Zn$_6$S$_5$Te in Cm, no. 8 by PBE => volume 22 A^3/atom
KLaSiS$_4$ in P2$_1$/m, no. 11, -1% [100] uniaxial strain by PBEsol => volume 25 A^3/atom
ordered Ta$_{0.5}$Nb$_{0.5}$Al$_3$ in C2/m, no. 12, at 8 GPa by MACE-MPA-0 (machine-learned potential) => volume 15 A^3/atom
Ti$_3$B$_2$Si in P6$_3$/mmc, no. 194 by PBE => volume 13 A^3/atom
tetragonal WO$_3$ in P4/ncc, no. 130, +3% [110] uniaxial strain by CHGNet 0.3.0 (machine-learned potential) => volume 15 A^3/atom; vs observed: unstrained WO3 (P4/ncc): volume = 13.74 Å³/atom (diffraction)
TiMoSe2S2 in P-6m2, -2% biaxial strain in the (0001) plane by GFN1-xTB (tight binding) (remark: doubtful: it relaxed to a cell whose proportions differ from the given one's by over 8%) => volume 18 A^3/atom
MoBr$_3$ in P6$_3$/mcm, no. 193, (10$\bar{1}$0)-plane biaxial strain: +1.6% by PBE+D3(BJ) => volume 29 A^3/atom; vs observed: unstrained MoBr3 (Pmmn): volume = 28.70 Å³/atom (298 K, diffraction)
CaHgAs in P63/mmc by PBEsol => volume 23 A^3/atom